Task: estimate the rev-vdW-DF2 result for rhombohedral GeSb2S2Te2 (R3m).
Answer: unit cell dimension a 4.074 angstrom, cell parameter along the c axis 39.43 angstrom, crystallographic density Dx 5.585 g/cc, avg. NN distance rNN 2.834 angstrom, shortest Te–X distance (X in the first shell) 2.957 angstrom and longest Te–neighbour distance in the first coordination sphere 3.278 angstrom

Q: What does DFT (r2SCAN) give for monoclinic Nb2Ta3TiC3 (Cm)?
A: The unit cell dimension a is 11.11 angstrom, the cell parameter along the b axis is 3.123 angstrom, the cell parameter along the c axis is 7.399 angstrom, the crystallographic density Dx is 10.88 g/cc, the avg. NN distance rNN is 2.168 angstrom and the lattice parameter β (conventional cell) is 104.9 °.

Task: estimate the DFT (PBEsol) result for SrMnSbF (P4/nmm) (+3% uniaxial strain along [001]).
Answer: unit cell dimension a 4.170 angstrom, cell parameter along the c axis 9.648 angstrom, crystallographic density Dx 5.609 g/cc, avg. NN distance rNN 2.576 angstrom, shortest Mn–X distance (X in the first shell) 2.660 angstrom and longest Mn–neighbour distance in the first coordination sphere 2.948 angstrom

Q: What does DFT-LDA give for hexagonal CuAl (P-6m2) (+0.8% biaxial strain in the (0001) plane)?
A: The unit cell dimension a is 2.753 angstrom, the cell parameter along the c axis is 3.968 angstrom, the crystallographic density Dx is 5.773 g/cc, the avg. NN distance rNN is 2.542 angstrom, the shortest Al–X distance (X in the first shell) is 2.542 angstrom and the longest Al–neighbour distance in the first coordination sphere is 2.753 angstrom.
Experimentally, unstrained CuAl (body-centered orthorhombic) has a density of 5.13 g/cm³.

Task: estimate the DFT (PBE) result for chalcopyrite-type LiPN2 (-1.5% biaxial strain in the (001) plane).
Answer: unit cell dimension a 4.492 angstrom, cell parameter along the c axis 7.443 angstrom, crystallographic density Dx 2.916 g/cc, avg. NN distance rNN 1.756 angstrom, shortest P–X distance (X in the first shell) 1.651 angstrom and longest P–neighbour distance in the first coordination sphere 1.651 angstrom
When unstrained LiPN2 (tetragonal, I-42d) is measured, a = 4.566, c = 7.145 Å.

Q: What does DFT (r2SCAN) give for 8H-ZnS (-1.6% biaxial strain in the (0001) plane)?
A: The unit cell dimension a is 3.748 angstrom, the cell parameter along the c axis is 25.14 angstrom, the crystallographic density Dx is 4.232 g/cc, the avg. NN distance rNN is 2.313 angstrom, the shortest Zn–X distance (X in the first shell) is 2.313 angstrom and the longest Zn–neighbour distance in the first coordination sphere is 2.327 angstrom.
Experiment gives unstrained ZnS (8H, P63mc) a = 3.82, c = 24.96 Å. Experiment gives unstrained ZnS (wurtzite, P63mc) a density of 4.1 g/cm³ (synthetic).

Task: estimate the DFT (r2SCAN) result for hexagonal Al5Mo (P6322) (+1% uniaxial strain along [0001]).
Answer: unit cell dimension a 4.861 angstrom, cell parameter along the c axis 8.914 angstrom, crystallographic density Dx 4.204 g/cc, avg. NN distance rNN 2.753 angstrom, shortest Mo–X distance (X in the first shell) 2.750 angstrom and longest Mo–neighbour distance in the first coordination sphere 2.806 angstrom
When unstrained Al5Mo (P6322) is measured, a = 4.912, c = 8.86 Å (diffraction). When unstrained Al5Mo (phase not stated) is measured, the density is 3.981 g/cm³ (X-ray).

Task: estimate the DFT (PBE) result for FeMoAs2 (Pmn21) (-1.5% biaxial strain in the (100) plane).
Answer: unit cell dimension a 3.399 angstrom, cell parameter along the b axis 5.722 angstrom, cell parameter along the c axis 6.248 angstrom, crystallographic density Dx 8.243 g/cc, avg. NN distance rNN 2.455 angstrom and shortest Mo–X distance (X in the first shell) 2.441 angstrom

Q: What does DFT (PBEsol) give for CeO (R3m) (at 6 GPa) (remark: not the ground state)?
A: The unit cell dimension a is 3.761 angstrom, the cell parameter along the c axis is 18.20 angstrom, the crystallographic density Dx is 6.977 g/cc, the avg. NN distance rNN is 2.264 angstrom, the shortest Ce–X distance (X in the first shell) is 2.210 angstrom and the longest Ce–neighbour distance in the first coordination sphere is 2.470 angstrom.
Measurements on CeO (Fm-3m) at ambient pressure find a density of 7.9 g/cm³.

Task: estimate the DFT (PBEsol) result for Co7Cu (C2/m) (+0.5% uniaxial strain along [001]).
Answer: unit cell dimension a 7.766 angstrom, cell parameter along the b axis 3.491 angstrom, cell parameter along the c axis 7.014 angstrom, crystallographic density Dx 9.309 g/cc, avg. NN distance rNN 2.440 angstrom and shortest Cu–X distance (X in the first shell) 2.470 angstrom

Task: estimate the DFT (PBE) result for a free-standing 2D crystal of VHfSe2Te2 (-1% uniaxial strain along a shortest lattice vector).
Answer: unit cell dimension a 3.660 angstrom, cell parameter along the b axis 6.402 angstrom, avg. NN distance rNN 2.637 angstrom, thickness d from the bottommost to the topmost atom 3.429 angstrom, shortest Hf–X distance (X in the first shell) 2.615 angstrom and longest Hf–neighbour distance in the first coordination sphere 2.907 angstrom

Task: estimate the DFT (PBEsol) result for Fe7Co5Ni2 (P2/m) (+1% biaxial strain in the (001) plane).
Answer: unit cell dimension a 6.435 angstrom, cell parameter along the b axis 2.825 angstrom, cell parameter along the c axis 8.551 angstrom, crystallographic density Dx 8.616 g/cc, avg. NN distance rNN 2.414 angstrom and shortest Co–X distance (X in the first shell) 2.387 angstrom

Q: What does DFT (PBE) give for tetragonal V2LuYO8 (I-4m2) (+2% biaxial strain in the (001) plane)?
A: The unit cell dimension a is 7.241 angstrom, the cell parameter along the c axis is 6.202 angstrom, the crystallographic density Dx is 5.043 g/cc, the avg. NN distance rNN is 1.824 angstrom, the shortest O–X distance (X in the first shell) is 1.719 angstrom and the longest O–neighbour distance in the first coordination sphere is 1.722 angstrom.

Q: What does PBE+D3(BJ) give for hexagonal SbTaS2Se2 (P-6m2) (-0.5% uniaxial strain along [11-20])?
A: The unit cell dimension a is 3.487 angstrom, the cell parameter along the c axis is 12.43 angstrom, the crystallographic density Dx is 6.678 g/cc, the avg. NN distance rNN is 2.627 angstrom, the shortest S–X distance (X in the first shell) is 2.647 angstrom and the longest S–neighbour distance in the first coordination sphere is 2.652 angstrom.

Q: What does DFT (r2SCAN) give for monoclinic NaHSO4 (P21/c)?
A: The unit cell dimension a is 5.088 angstrom, the cell parameter along the b axis is 7.511 angstrom, the cell parameter along the c axis is 9.207 angstrom, the crystallographic density Dx is 2.458 g/cc, the avg. NN distance rNN is 1.449 angstrom and the lattice parameter β (conventional cell) is 112.8 °.
In the lab, it shows a = 5.147 Å (diffraction, on the paper's own axes). In the lab, NaHSO4 (P-1) shows a density of 2.43 g/cm³ (298 K).

Task: estimate the DFT (r2SCAN) result for monoclinic Ga3AsP2O12 (C2) (+1.6% biaxial strain in the (100) plane).
Answer: unit cell dimension a 8.525 angstrom, cell parameter along the b axis 4.974 angstrom, cell parameter along the c axis 11.38 angstrom, crystallographic density Dx 3.703 g/cc, avg. NN distance rNN 1.624 angstrom and shortest O–X distance (X in the first shell) 1.535 angstrom